Computed values

Task: estimate the DFT-r2SCAN result for triclinic ZnMoO4 (remark: of the electrons alone, at long wavelengths).
Answer: refraction index 1.88 and n_max − n_min 0.0630

Task: estimate the AM05 result for L21 Ni2MnIn.
Answer: ΔHf -0.1 eV per atom
When it is measured, the formation enthalpy is -97.99 kJ/mol (298 K, direct reaction calorimetry).